Calculated properties

Formula	Symmetry	Case	Method	Remark	Result	measured
zinc telluride	P6$_4$22	-	rSCAN	-	theoretical smallest direct gap 0.919 eV	ZnTe (zincblende, F-43m): band gap = 2.3 eV
C$_{18}$H$_{10}$Cl$_2$O$_2$S$_2$	P-1	-3.6% uniaxial deformation along [100]	r2SCAN+D3(BJ)	-	V/N 11 A^3/atom	unstrained C18H10Cl2O2S2 (P-1): volume = 11.20 Å³/atom (130 K, diffraction)
MoH3F3	R3m	at 12 GPa	r2SCAN+rVV10	-	theoretical smallest direct gap 3.571 eV	-
Ag$_3$TlTiS$_4$	P-43m	-	BEEF-vdW	-	K$_0$ 29 GPa	-
Au$_2$ZnSiS$_2$Te$_2$	C2	-	r²SCAN	-	median optical transition energy E$_{med}$ 4.419 eV	-
LaYMn$_4$Si$_4$	Cmmm	-	GGA-PBEsol	-	magnetic moment 0.7 μB/atom	-
Ta$_3$NbW$_2$Ag$_2$	Pmm2	-	rVV10	-	theoretical bandgap energy 0.0 eV	-
BaPbHgO$_2$Br$_2$	Cm	-	MACE-MPA-0+D3(BJ) (machine-learned potential)	-	heat of formation -1.7 eV/atom	-
ZrNbMo$_2$Cr$_4$C$_4$	I4mm	pressure: 7.5 GPa	r²SCAN	-	volumetric strain -2.603 %	-
C$_8$H$_{28}$F$_{10}$N$_4$O$_2$Ti$_2$	P2$_1$/c	-	HSE06	not the ground state	theoretical bandgap energy 2.2 eV	-
NaBaPbNbO6	F-43m	-	MACE-MPA-0 (machine-learned potential)	-	heat of formation -2.2 eV/atom	-
SrCaO2	R-3m	-1% biaxial strain in the (0001) plane	rigid-ion Morse (force field)	-	V/N 15 A^3/atom	-
ZnInAsSe	R3m	+4.5% biaxial strain in (0001), no Poisson relaxation	HSE06	-	theoretical bandgap energy 0.8 eV	-
C$_4$H$_6$N$_2$S$_2$Sn	Pmmn	-	HSE06+D3	doubtful	harmonic average of the effective mass of holes over crystal directions 1.953 m₀	-
zirconium dodecaboride	Fm-3m	-1.2% (111) biaxial strain	GGA-PBEsol	-	lowest q = 0 optical phonon frequency ν$_{opt}$ (minus sign if imaginary) 178.6 cm-1	-
Ba$_2$ZnS$_3$	Pnma	+1.6% (001) biaxial strain	HISS	-	theoretical smallest direct gap 3.266 eV	unstrained Ba2ZnS3 (Pnma): band gap = 3.18 eV (powder, optical absorption spectrum)
Mn$_5$Pt	Cmmm	+1.12% shear deformation between [001] and [100]	HSE06	-	theoretical bandgap energy 0.0 eV	-
Sc2C	P-3m1	-2.25% biaxial strain in the (0001) plane	HSE06	-	theoretical bandgap energy 0.0 eV	-
LaGaAsBi	C222$_1$	-	r2SCAN-L	doubtful: it includes the strain energy of another functional's geometry	heat of formation -0.8 eV/atom	-
LiGeBiSe$_3$	P3m1	P3m1 atomic arrangement with 33% mixed pairs	HSE06	-	lattice parameter along the a axis 4.047 Å; c 10.06 Å; ρ$_{calc}$ 6.114 g/cm^3; average nearest-neighbour interatomic distance 2.788 Å	-
Ni$_2$GeSi	P2$_1$	-	HSE06	-	DOS near E$_F$ (about ±0.2 eV) 0.225 states/eV per atom	-
MnBPb	P2$_1$/m	up-down-up-down spin configuration	optB86b-vdW+SOC	-	magnetic moment 0.0 μB/atom	-
cubic BZO	-	-3% biaxial strain in (110), no Poisson relaxation	LDA	-	harmonic average of the effective mass of holes over crystal directions 1.210 m₀	-
Ta$_3$W$_2$CN$_4$	P3m1	-	BEEF-vdW	-	V/N 11 A^3/atom	-
In$_2$SSe$_2$	I4$_1$md	pressure: 2 GPa	r²SCAN	-	theoretical smallest direct gap 1.853 eV	-
Ti$_2$CrPt$_9$	P4/mmm	-	GGA-PBEsol	-	heat of formation -0.7 eV/atom	-
IrMn	P4/mmm	-	WC	-	magnetic moment 0.0 μB/atom	-
Li7SbO6	R3	-	r²SCAN	-	theoretical bandgap energy 4.6 eV	-
Sc$_4$TeSe$_5$	C2	+3.6% uniaxial deformation along [100]	HSE06	doubtful	effective mass of electrons 1.10 m₀	-
Hf3Zr3CoSb2	P-62m	-	SG4	-	V/N 20 A^3/atom	-
CdHg3Zn4Se8	P3m1	on the lattice of CdHg3Zn4S8	Stillinger-Weber (force field)	-	Voigt–Reuss–Hill shear modulus 25.89 GPa; E$_{VRH}$ 70.93 GPa; second-order elastic constant C$_{11}$ 109.3 GPa; second-order elastic constant C$_{12}$ 67.24 GPa; second-order elastic constant C$_{13}$ 81.83 GPa; second-order elastic constant C$_{33}$ 165.9 GPa	-
NaFeAlH$_6$	P312	-0.75% (0001) biaxial strain	TASK	-	effective mass of electrons 1.14 m₀	-